DFT results

Within GGA-PBE, cubic vanadium hemicarbide (V2C) in No. 227 (lattice fixed to that of Ti2C) (remark: doubtful) is found to have a N(E) within ~0.4 eV of E_F of 1.219 states/eV per atom.

Within r²SCAN, orthorhombic Co2 Ni3 Si10 in No. 71 (ε_[100] = +1.5%, uniaxial) (remark: doubtful: the average over energy may be far from the value at the Fermi level itself, and can even change the other way) is found to have a N(E) within ~0.4 eV of E_F of 0.150 states/eV per atom.

trigonal Al2 As1 B2 N3 in No. 156 was studied in TPSS, where its N(E) within ~0.4 eV of E_F equals 0.098 states/eV per atom.

Within LDA, tetragonal Al7 Co2 Cu3 Ru2 in No. 99 (at 12 GPa) is found to have a N(E) within ~0.4 eV of E_F of 0.384 states/eV per atom.

Within GGA-PBEsol, Fe2Mo in P63/mmc (remark: doubtful) is found to have a N(E) within ~0.4 eV of E_F of 1.229 states/eV per atom and a maximum local spin moment of 1.018 μB.

Within PBE+D3(BJ), hexagonal Br1 Cu2 P1 in No. 187 (at 4 GPa) is found to have a N(E) within ~0.4 eV of E_F of 0.336 states/eV per atom.

Within r²SCAN, orthorhombic Hf1 Se8 Ti1 V2 in No. 35 is found to have a N(E) within ~0.4 eV of E_F of 0.490 states/eV per atom, a spin polarisation near the Fermi level of 73.31 % and a maximum local spin moment of 1.720 μB.

hexagonal Mo1 Se8 W2 Zr1 in No. 187 was studied in LDA, where its N(E) within ~0.4 eV of E_F equals 0.196 states/eV per atom.

monoclinic ordered Hf0.125Zr0.875N in No. 12 (-2.25% biaxial strain parallel to (001)) was studied in GGA-PBEsol, where its N(E) within ~0.4 eV of E_F equals 0.303 states/eV per atom, its E_strain equals 18.27 meV/atom and its mean biaxial stress (tension positive) equals -11.44 GPa.

orthorhombic Hf1 Nb1 O8 Zr2 in No. 25 (+2% biaxial strain parallel to (001)) was studied in SCAN (remark: doubtful), where its N(E) within ~0.4 eV of E_F equals 0.247 states/eV per atom.

Within GGA-PBEsol, cubic Cu1 I2 P2 Ru2 in No. 216 (ε_[111] = +1%, uniaxial) is found to have a N(E) within ~0.4 eV of E_F of 0.444 states/eV per atom.

When unstrained CuMnSb (cubic half-Heusler, F-43m) is measured, the ordered moment is 3.95 μB (for Mn). CuMnSb in I-4m2 (+1% uniaxial strain along [110]) was studied in GGA-PBEsol, where its N(E) within ~0.4 eV of E_F equals 0.401 states/eV per atom, its maximum local spin moment equals 3.834 μB, its E_strain equals 0.285 meV/atom and its uniaxial stress (+ tensile, − compressive) equals 0.587 GPa.